First-principles data

- C$_3$H$_6$N$_6$O [P2$_1$/c]: r2SCAN+rVV10 volume 9 Å^3/atom [lab value: volume 10.22 Å³/atom (295 K, diffraction)]
- Fr$_3$Mn$_2$Cl$_8$ [C2/m]: r2SCAN+U+rVV10 volume 33 Å^3/atom
- La$_3$AgSi$_2$ [Pnma]: r²SCAN volume 28 Å^3/atom
- Ru$_2$As$_3$ [C2/m]: r²SCAN volume 16 Å^3/atom